DFT results

Crystal  Symmetry  System  Method  Remark  Result  experiment
AgSbSn2O6  R3  -  CHGNet 0.3.0 (machine-learned potential)  -  lowest zone-center optical phonon frequency (negative if imaginary) 58.68 cm-1  -
Fe3AuNi8  Pmmm  -  DFT-PBEsol  -  E_form 0.0 eV atom⁻¹  -
FeKTe2O6  P63mc, #186  -  PBE+U  -  total magnetic moment per atom 0.5 Bohr magnetons per atom  -
ordered Sn0.75Si0.25C  P-43m, #215  -  SCAN  doubtful: it includes the strain energy of another functional's geometry  E_form 0.6 eV atom⁻¹  -
intermetallic LiAg  P3m1, #156  +3% strain applied along the [11-20] axis  WC  -  N(E) within ~0.2 eV of E_F 0.327 states/eV per atom; average band velocity magnitude at E_F 9.650 10⁵ m/s; uniaxial stress (tension positive) 0.410 GPa  -
WMoSe4  P-6m2  -1% biaxial strain in the (0001) plane  PET-MAD-S 1.6+D3(BJ) (machine-learned potential)  -  total energy per atom referenced to zero strain 2.715 meV/atom; mean biaxial stress (tension positive) -2.130 GPa  -
Ru3Co2Al5  P2/m  +1.5% uniaxial strain along [100], other dimensions held  DFT-PBE  -  N(E) within ~0.2 eV of E_F 0.637 states/eV per atom; total energy per atom referenced to zero strain 2.761 meV/atom; uniaxial stress (tension positive) 4.750 GPa  -
SnS2 (tin sulfide)  -  nanosheet, uniaxial strain of +2% parallel to the shortest primitive vector  DFT-PBEsol  -  electron affinity χ 5.4 eV  -
YGaAl2N4 (yttrium gallium aluminum nitride)  P-42m, #111  -  revPBE  -  m_h* (harmonic average over directions) 1.590 mₑ  -
MoSSe  P-6m2, #187  +6.75% shear, axes [1-100] and [0001]  DFT-r2SCAN  -  computed E_g 0.7 eV  MoSSe (Janus 1H monolayer, P3m1): optical gap 1.75 eV (monolayer, 77 K, photoluminescence)
α-Ti3C2Si  -  -3% isotropic strain within the (0001) plane  DFT-PBE  -  computed E_g 0.0 eV  unstrained Ti3C2Si (P63/mmc): band gap 0 eV (a metal, no gap)
Ge5C3  P-43m  -  DFT-PBE  -  calculated Vickers hardness (empirical relation) 14.20 GPa; longitudinal sound speed in the polycrystalline material 6.694 km s⁻¹; v_t (polycrystal) 4.106 km s⁻¹; θ_D from the mean sound velocity 548.8 K  -